Calculated properties

crystal; symmetry; case; measured; theory; remark; result
magnesium metaphosphate; C2/m; -; -; r2SCAN+D3(BJ); -; formation energy -2.37 eV atom⁻¹
Li4SrP2; R-3m; -; -; BEEF-vdW; -; computed band gap 1.11 eV
Sc2ZnIn; P4/mmm; -; -; r2SCAN+D3(BJ)-ATM; -; density of states within about 0.4 eV of the Fermi energy 0.613 states/eV per atom
NbRhGe; F-43m; -; -; SevenNet-l3i5+D3(BJ) (machine-learned potential); without LO-TO splitting; highest Γ-point phonon frequency 206 1/cm
ordered Mg0.4Cd0.6S0.2Se0.8; R3m; under biaxial strain of +0.75% in the (0001) plane; -; r2SCAN0; -; computed lowest direct band-gap energy E_dir 2.978 eV
CaIr2Al3; P4/mmm; -; -; LDA; -; formation energy -0.70 eV atom⁻¹
TaNi3Al2; P4/mmm; -; -; r²SCAN; -; "e-ph resistivity at 300 K (I ∥ ab) 12.16 μΩ-cm; c-axis ρ_e-ph at 300 K 16.59 μΩ-cm; electron mean free path at 300 K 7.669 nm"
PbBiO2F; P21/m; ε = +1.5% along [001], all other strain components zero; -; GGA-PBEsol; -; "wavenumber of the lowest-lying optical phonon at the Brillouin zone centre (negative if imaginary) 56.75 1/cm; mean electronic dielectric constant ε_∞ 5.023; directionally averaged long-wavelength refractive index 2.241"
cubic boron monoarsenide; -; +3% uniaxial strain parallel to [001]; -; LDA; -; wavenumber of the lowest-lying optical phonon at the Brillouin zone centre (negative if imaginary) 688.4 1/cm
ordered MoS0.5SeTe0.5; Pm; -; -; HSE06+D3; without LO-TO splitting; highest Γ-point phonon frequency 421 1/cm
WMo2Se2Te4; P3m1; under biaxial strain of +2% in the (0001) plane; -; LDA; -; "strain-induced change in total energy 10.01 meV/atom; average in-plane stress (σ_xx + σ_yy)/2 (tensile > 0) 3.456 GPa"
Ir3Cu; R-3m; -; -; MACE-MPA-0 (machine-learned potential); -; volume 14.0 Å^3/atom
CdInAsS; R3m; -; -; AM05; -; formation energy -0.38 eV atom⁻¹
HfTi2Zn; P4/mmm; -; -; HSE06; -; density of states within about 0.2 eV of the Fermi energy 0.669 states/eV per atom
CsRb2InCl4; P2/m; -; -; LDA; -; electron effective mass 0.61 mₑ
CsKOsO4; I-4; on the lattice of CsRbOsO4; -; MACE-MPA-0 (machine-learned potential); without LO-TO splitting; highest Γ-point phonon frequency 858 1/cm
Zr2MoAu; P4/mmm; applied [100]–[001] shear of +1.5%; -; GGA-PBEsol; "doubtful: differences from other cells or methods may come from unequal k-meshes, smearings or other settings; without LO-TO splitting"; highest Γ-point phonon frequency 229 1/cm
ZrPt2Zn; P4/mmm; -; -; HSE12s; without LO-TO splitting; highest Γ-point phonon frequency 216 1/cm
Ta3N; P-6m2; -; -; HISS; -; volume 14.6 Å^3/atom
B2 rhodium aluminide; -; -; -; GGA-PBEsol; without LO-TO splitting; highest Γ-point phonon frequency 290 1/cm
Cu4TiS4; I-42m; -; -; r²SCAN; -; "wavenumber of the lowest-lying optical phonon at the Brillouin zone centre (negative if imaginary) 79.11 1/cm; isotropic average of the lattice thermal conductivity tensor at 300 K 3.757 W/m-K; κ_L perpendicular to c at 300 K 4.071 W/m-K; c-axis lattice thermal conductivity at 300 K 3.128 W/m-K; isotropic average of the lattice thermal conductivity tensor at 300 K in the absence of isotopic disorder 3.782 W/m-K"
Ba2SrNSb; P4/mmm; -; -; optPBE-vdW; -; bulk modulus B 41 GPa
β-As2Te3; R-3m; -1.6% biaxial strain in the (0001) plane; unstrained As2Te3 (C2/m): volume = 28.25 Å³/atom (diffraction); PET-OMAD-S+D3(BJ) (machine-learned potential); -; volume 25.2 Å^3/atom
CsRbOsO2F4; Cm; +3% biaxial strain in the (001) plane, other dimensions held; -; r²SCAN; -; "strain-induced change in total energy 6.208 meV/atom; average in-plane stress (σ_xx + σ_yy)/2 (tensile > 0) 1.732 GPa"